Within GGA-PBE, Al4P2AsSb (Cm, no. 8) is found to have an enthalpy of formation of -0.4 eV/atom.
HgBa2FeO4 (P4/mmm, no. 123) was studied in GGA-PBEsol, where its enthalpy of formation equals -1.8 eV/atom.
Within vdW-DF-cx, SnTi3N4Cl4 (Cmm2, no. 35) is found to have an enthalpy of formation of -1.5 eV/atom.
MgHg3O4 (Pm, no. 6) was studied in AM05 (remark: doubtful: it includes the strain energy of another functional's geometry), where its enthalpy of formation equals -0.7 eV/atom.
Zn2PI (R3m, no. 160) was studied in GGA-PBEsol, where its enthalpy of formation equals -0.3 eV/atom.
MnMg2S3 (I-4m2) was studied in GGA-PBE (remark: doubtful: it includes the strain energy of another functional's geometry), where its enthalpy of formation equals -1.2 eV/atom.
Within MACE-MPA-0 (machine-learned potential), HfTaMoC3 (P-3m1, no. 164) (ordered P-3m1 structure with 33% unlike-atom pairs) is found to have an enthalpy of formation of -0.5 eV/atom.
WZ InP was studied in PET-OMAD-S+D3(BJ) (machine-learned potential), where its enthalpy of formation equals -0.1 eV/atom. In experiments on InP (F-43m), the formation enthalpy is -88.7 kJ/mol, or -0.46 eV/atom (298 K).
RbK2V3O8 (P-3m1, no. 164) was studied in PBE+U, where its enthalpy of formation equals -2.4 eV/atom.
Within GGA-PBEsol, TiSn2 (I4/mcm, no. 140) is found to have an enthalpy of formation of -0.3 eV/atom.
CoGaSn2 (Cmce) was studied in GGA-PBE, where its enthalpy of formation equals -0.1 eV/atom.
Within r²SCAN, Pb2SiGe3 (P3m1, no. 156) is found to have an enthalpy of formation of 0.3 eV/atom.
Within GGA-PBEsol, NaAgH2O2 (Pma2, no. 28) is found to have an enthalpy of formation of -0.9 eV/atom.
Co2PtNi (Cmmm, no. 65) was studied in GGA-PBE, where its enthalpy of formation equals 0.0 eV/atom.
Within r²SCAN, Na4ZnPAs (R3m, no. 160) is found to have an enthalpy of formation of -0.5 eV/atom.
Within SCAN, ZrNb2N3 (P-3m1, no. 164) (remark: doubtful: it includes the strain energy of another functional's geometry) is found to have an enthalpy of formation of -1.4 eV/atom.
Hf2Zr3CN4 (R-3m, no. 166) was studied in DFT-LDA (remark: doubtful: it includes the strain energy of another functional's geometry), where its enthalpy of formation equals -2.2 eV/atom.
Within GGA-PBE, WCrGe2Si2 (Amm2, no. 38) is found to have an enthalpy of formation of -0.1 eV/atom.
B2 ZrPd was studied in GGA-PBEsol, where its enthalpy of formation equals -0.6 eV/atom. When ZrPd (Cm) is measured, the formation enthalpy is -122.6 kJ/mol (high-temperature mixing calorimetry at 1400 K).
Zn4SnSiO8 (C2/m, no. 12) was studied in revPBE+D3(BJ) (remark: doubtful: it includes the strain energy of another functional's geometry), where its enthalpy of formation equals -1.6 eV/atom.
Within PBE+U, KFeW2O8 (P-3m1) is found to have an enthalpy of formation of -2.1 eV/atom.
BaAuTeF (P4/nmm, no. 129) was studied in GGA-PBEsol, where its enthalpy of formation equals -1.9 eV/atom.
La2TiRuO6 (P4/mmm, no. 123) was studied in r²SCAN (remark: doubtful: it includes the strain energy of another functional's geometry), where its enthalpy of formation equals -3.0 eV/atom.
Within PBE+U, Gd3SnGe4 (P-62c, no. 190) is found to have an enthalpy of formation of -0.6 eV/atom.